DFT results

δ-WC | r2SCAN+rVV10 | volume 10 Å³/atom; vs experimental value: volume = 10.38 Å³/atom (diffraction)
Ge1 Mn1 O4 Zn1 (Pnma) | r2SCAN+U | volume 12 Å³/atom
Cu2O(SeO3)-II | r2SCAN | volume 13 Å³/atom
F24 Mn1 Ti7 (P-1) | r2SCAN+U | volume 14 Å³/atom
Cs1 O6 Ta1 W1 (Imma) | r2SCAN | volume 16 Å³/atom
Al1 N1 O1 Zn1 (Pmc21) | HSE06 | volume 11 Å³/atom
Lu1 Na1 S2 (R-3m) | r2SCAN+rVV10 | volume 21 Å³/atom; vs experimental value: volume = 21.69 Å³/atom (300 K, diffraction)
EuGe2-type CaSi2 (P-3m1) | rev-vdW-DF2 | volume 21 Å³/atom; vs experimental value: volume = 22.25 Å³/atom (diffraction)
Hg1 Mg2 S3 (Fdd2) | r2SCAN+rVV10 | volume 23 Å³/atom
ilmenite-type MnSnO3 | r2SCAN+U+rVV10 | volume 12 Å³/atom; vs experimental value: volume = 12.02 Å³/atom (diffraction)
NiGeO2 (P21) | r2SCAN+U | volume 16 Å³/atom
Ni5 O6 (C2/m) | r2SCAN | volume 9 Å³/atom
Ag8 Ba16 Ga1 O32 Sc7 (I4/mmm) | r2SCAN | volume 18 Å³/atom
delafossite CuInO2 | HSE06 | volume 14 Å³/atom; vs experimental value: volume = 13.60 Å³/atom (diffraction)
LiMg6CrO8 (Fm-3m) | HSE06 | volume 9 Å³/atom
As1 Se1 Zr1 (Immm) | r2SCAN | volume 21 Å³/atom